At the PBEsol level, TiGaB (P-6m2) (+1% biaxial strain in the (0001) plane) (remark: without LO-TO splitting) shows an ω_max(Γ) of 613 cm^-1.

According to HSE06, RhCu2Mg3 (P4/mmm) has a theoretical band gap of 0.00 eV.

At the BLYP+D3(BJ)+SOC level, NaCdIrH6 (F-43m) shows a lowest Γ-point phonon frequency excluding acoustic modes (imaginary reported as negative) of 79.86 cm^-1.

Measurements on In4Te3 (Pnnm) find a volume of 31.62 Å³/atom (diffraction). At the PET-MAD-S 1.6 (machine-learned potential) level, tetraindium tritelluride (In4Te3) (R-3m) shows a volume per atom of 30.4 A^3/atom.

At the PET-OMAD-S (machine-learned potential) level, MgCdHgS3 (Cm) shows a Hill-averaged shear modulus G_H of 16.36 GPa, a polycrystalline Young's modulus (Hill) of 44.87 GPa, a ν (Hill average) of 0.371, a longitudinal acoustic velocity (polycrystalline average) of 4.005 km/s, a polycrystalline transverse sound velocity of 1.813 km/s and a Debye temperature from elastic constants of 210.7 K.

According to PBEsol, MgGa3 (I4/mmm) has a mean density of states in a window of roughly ±0.2 eV centred on E_F of 0.350 states/eV per atom, an average Fermi velocity of 12.72 10⁵ m/s, a Drude plasma energy ħω_p averaged over directions of 9.527 eV, an ω_p (basal plane) of 9.568 eV, an unscreened plasma frequency along c of 9.446 eV and an orientationally averaged ρλ figure of merit of 7.483 10⁻¹⁶ Ω m².

At the PBEsol level, Li4CuNBrCl (Imm2) (-0.5% biaxial strain in the (010) plane) (remark: without LO-TO splitting) shows an ω_max(Γ) of 807 cm^-1.

At the LDA level, GeMoCSn (P-4m2) shows a mean density of states in a window of roughly ±0.2 eV centred on E_F of 0.462 states/eV per atom.

At the r2SCAN level, NaLi2PBr6 (R-3) (remark: doubtful: two programs disagree under PBEsol) shows a conduction-band effective mass of 2.53 m0.

According to PET-OMAD-S (machine-learned potential), CaBiTe3 (C2/m) (remark: doubtful: it relaxed to a cell whose proportions differ from the given one's by over 8%) has a K_0 of 25 GPa.

According to HSE06, ordered Mg0.75Hg0.25Te (R3m) has a theoretical lowest direct bandgap of 1.461 eV.

At the vdW-DF3-opt2 level, SrPdCuZn (R3m) shows a mean density of states in a window of roughly ±0.2 eV centred on E_F of 0.421 states/eV per atom and an average Fermi velocity of 6.717 10⁵ m/s.

At the r2SCAN level, Cd3S2Se (Immm) shows a density of 6.259 g/cm³, an average distance from each atom to its closest neighbor of 2.728 Å, a unit-cell parameter a of 3.913 Å, a lattice parameter b of 5.545 Å, a unit-cell parameter c of 11.75 Å and an average distance from the Cd site to its 6 nearest neighbors of 2.770 Å.

According to HSE06, Y3BiO7 (Cmcm) has a theoretical band gap of 2.87 eV.

At the MS1 level, MgSn2 (R-3m) shows a formation energy from the elements of -0.07 eV/atom.

According to PET-MAD-S 1.6 (machine-learned potential), CdSnSSe (P-6m2) (on the lattice of CdPbSSe) (remark: without LO-TO splitting) has an ω_max(Γ) of 218 cm^-1.

At the PBEsol level, Ta3Se (Pm-3n) shows a density of 15.34 g/cm³, an average distance from each atom to its closest neighbor of 2.638 Å, a unit-cell parameter a of 5.126 Å and an average distance from the Ta site to its 14 nearest neighbors of 2.978 Å.

At the SCAN level, hexagonal diamond tin (P6_3/mmc) shows a mean density of states in a window of roughly ±0.2 eV centred on E_F of 0.051 states/eV per atom.

At the PBEsol level, W3In (Pm-3n) shows an electrical resistivity at 300 K of 30.3 μΩ-cm.

According to PBEsol+SOC, LiSc2O3H (Immm) has a direction-averaged hole mass m_h (harmonic mean) of 0.681 m0.

According to DD-r2SCANH, K5CuO2Te (P4/mmm) has a theoretical lowest direct bandgap of 3.814 eV.

At the MACE-MPA-0 (machine-learned potential) level, ordered CuGa0.5Al1.5 (P-4m2) shows a K_0 of 93 GPa.

According to HSE06, Cd3ZnSTe3 (R3m) has a unit-cell parameter a of 4.443 Å, a unit-cell parameter c of 43.72 Å, a density of 5.448 g/cm³, an average distance from each atom to its closest neighbor of 2.667 Å, a minimum first-shell coordination distance d_min of S of 2.543 Å and a maximum first-shell S–neighbour separation r_max of 2.655 Å.

At the PBEsol level, Li6OTe2 (P-3m1) shows an orientationally averaged electronic relative permittivity ε_r,∞ of 6.076, an isotropic average of the lattice thermal conductivity tensor at room temperature of 2.090 W m-1 K-1, a κ_L (⊥ c, 300 K) of 1.927 W m-1 K-1, a c-axis phonon thermal conductivity κ_ph at room temperature of 2.417 W m-1 K-1, a direction-averaged lattice contribution to the thermal conductivity at room temperature with every element isotopically pure of 2.116 W m-1 K-1 and an isotropically averaged refractive index n(λ → ∞) of 2.465.